Simulation summary

Formula & Symmetry & Case & Theory & Remark & Result & observed \\
\hline
CaVZnF6 & P312 & - & AM05 & - & total magnetic moment per atom 0.3 μB per atom & - \\
orthorhombic Rb2AuCl & Cmcm, orthorhombic & - & GGA-PBEsol & without LO-TO splitting & highest Γ-point phonon frequency 148 cm-1 & - \\
orthorhombic AgAl5 & Pmmm, orthorhombic & - & HSE06 hybrid DFT & - & cell volume per atom 17 A^3/atom & - \\
rhombohedral MgHg2ZnTe4 & R3m, rhombohedral & - & PET-OMAD-S (machine-learned potential) & without LO-TO splitting & highest Γ-point phonon frequency 256 cm-1 & - \\
rhombohedral KRb2Cu3P2 & R-3m, rhombohedral & - & PET-MAD-S 1.6 (machine-learned potential) & - & cell volume per atom 25 A^3/atom & - \\
Sc2SnSb & R-3m & - & r2SCAN meta-GGA & without LO-TO splitting & highest Γ-point phonon frequency 237 cm-1 & - \\
orthorhombic Zr7Cr & Cmmm, orthorhombic & - & r2SCAN meta-GGA & - & D(E) averaged from about 0.2 eV below to about 0.2 eV above EF 1.215 states/eV per atom & - \\
rhombohedral B6O & R-3m, rhombohedral & at a pressure of 4 GPa & GGA-PBEsol & - & cell volume per atom 7 A^3/atom & B6O (R-3m) at ambient pressure: volume = 7.34 Å³/atom (diffraction) \\
tetragonal MgTaPt2 & P4/mmm, tetragonal & - & OFR2 & - & formation energy from the elements -0.8 eV atom⁻¹ & - \\
orthorhombic SnCd2Te3 & Pmn21, orthorhombic & - & HSE06 hybrid DFT & - & cell volume per atom 39 A^3/atom & - \\
rhombohedral MgCN2 & R-3m, rhombohedral & uniaxial strain ∥ [11-20]: -1.6% & r2SCAN meta-GGA & - & strain energy 1.368 meV atom⁻¹; uniaxial stress σ (positive in tension) -2.254 GPa & - \\
tetragonal Ti2FeIr2PdAl2 & P-4m2, tetragonal & - & DFT-LDA & - & D(E) averaged from about 0.2 eV below to about 0.2 eV above EF 0.536 states/eV per atom; spin polarization near EF 33.71 %; maximum atom-resolved spin moment 0.645 μ_B & - \\
tetragonal Zr6WPt & I4/mmm, tetragonal & uniaxial strain ∥ [110]: -1.6% & GGA-PBEsol & - & D(E) averaged from about 0.2 eV below to about 0.2 eV above EF 1.075 states/eV per atom; strain energy 2.282 meV atom⁻¹; uniaxial stress σ (positive in tension) -2.293 GPa & - \\
trigonal NbWSiC3 & P3m1, trigonal & biaxially strained by +1.6% in the (10-10) plane & PET-OMat-S (machine-learned potential) & - & cell volume per atom 13 A^3/atom & - \\
gamma-Ge3N4 & - & under uniaxial strain of +2% in the [001] direction, other dimensions fixed & HSE06 hybrid DFT & doubtful: two programs disagree under PBEsol & strain energy 4.951 meV atom⁻¹ & - \\
monoclinic double perovskite Sr2CrSbO6 & C2/m, monoclinic & - & PET-OMat-S (machine-learned potential) & - & cell volume per atom 13 A^3/atom & - \\
rhombohedral Sc2InAl2N5 & R-3m, rhombohedral & at a pressure of 12 GPa & GGA-PBEsol & - & calculated lowest direct bandgap 1.608 eV & - \\
cubic ZrRuFeGe & F-43m, cubic & - & AM05 & without LO-TO splitting & highest Γ-point phonon frequency 241 cm-1 & - \\
orthorhombic HfTi2Ga & Pmmm, orthorhombic & - & rev-vdW-DF2 & - & formation energy from the elements -0.3 eV atom⁻¹ & - \\
BaIn2O4 & I41/amd & - & HSE06 hybrid DFT & doubtful & harmonic mean of the directional hole effective masses 2.363 m_e & - \\
tetragonal CuAuSn & I4/mmm, tetragonal & - & GGA-PBEsol & without LO-TO splitting & highest Γ-point phonon frequency 183 cm-1 & - \\
trigonal Cs2La2SSe3 & P3m1, trigonal & - & evGW0@r²SCAN & - & calculated lowest direct bandgap 3.967 eV & - \\
MnPt3Ga2 & P-3m1 & - & HSE06 hybrid DFT & not the ground state & total magnetic moment per atom 0.7 μB per atom & - \\
hexagonal Ta2Nb3VN6 & P-6m2, hexagonal & - & LAK & - & cell volume per atom 11 A^3/atom & - \\
monoclinic Fe5Ga & C2/m, monoclinic & - & optB88-vdW & doubtful: it includes the strain energy of another functional's geometry & formation energy from the elements -0.1 eV atom⁻¹ & - \\
orthorhombic Sn2SeTe & Pmmn, orthorhombic & lattice fixed to that of Pb2SeTe & r²SCAN+SOC & doubtful: the gap is so narrow that the bands may be crossed or inverted & calculated energy band gap 0.1 eV & - \\
rhombohedral Zn2Ni3Si & R-3m, rhombohedral & - & DFT-LDA & - & formation energy from the elements -0.3 eV atom⁻¹ & - \\
orthorhombic Cu2CdSiS2Se2 & Fmm2, orthorhombic & at a pressure of 0.5 GPa & WC & - & calculated lowest direct bandgap 0.639 eV & - \\
tetragonal Pb4MgS3Se2 & I4mm, tetragonal & - & PET-OMat-S (machine-learned potential) & - & minimum optical phonon frequency ω_min at the Γ point (imaginary modes negative) -58.28 cm-1 & - \\
tetragonal Ga4PN2Sb & P-4m2, tetragonal & - & r²SCAN+SOC & - & D(E) averaged from about 0.2 eV below to about 0.2 eV above EF 0.237 states/eV per atom & - \\
tetragonal Rb2AuF5 & P4/mmm, tetragonal & - & GGA-PBEsol & - & cell volume per atom 21 A^3/atom & - \\
tetragonal Cd2ZnS2Te & I-4m2, tetragonal & - & HSE06 hybrid DFT & without LO-TO splitting & highest Γ-point phonon frequency 280 cm-1 & - \\